Simulation summary

GaAl3PSb3 (space group R3m) by r2SCAN+SOC -> DOS near E_F (about ±0.2 eV) 0.021 states/eV per atom
ZnBaTe2O7 (space group Ama2) by r²SCAN -> average volume per atom 14.3 Å3/atom [measured: volume = 14.12 Å³/atom (296 K, diffraction)]
Zn2HfSnO6 (zinc hafnium tin oxide) (space group R3) by SevenNet-0+D3(BJ) (machine-learned potential) -> heat of formation -2.14 eV per atom
Cu-Al-Ni compound Cu3AlNi2 (space group P3m1) by PBEsol (remark: without LO-TO splitting) -> highest Γ-point phonon frequency 365 cm⁻¹
SrPtPb3 (space group I4mm), at 5 GPa by r²SCAN -> average volume per atom 27.2 Å3/atom
Cu3Au-type Ni3Mn by MACE-MPA-0 (machine-learned potential) (remark: without LO-TO splitting) -> highest Γ-point phonon frequency 264 cm⁻¹
Hf-Pt-Al compound Hf6PtAl2 (space group P-62m), under 6 GPa pressure by r²SCAN -> DOS near E_F (about ±0.2 eV) 0.716 states/eV per atom
Mg3Cd4S5Se2 (space group R3m), on the lattice of Mg3Zn4S5Se2 by HSE06 -> theoretical minimum direct band gap 2.911 eV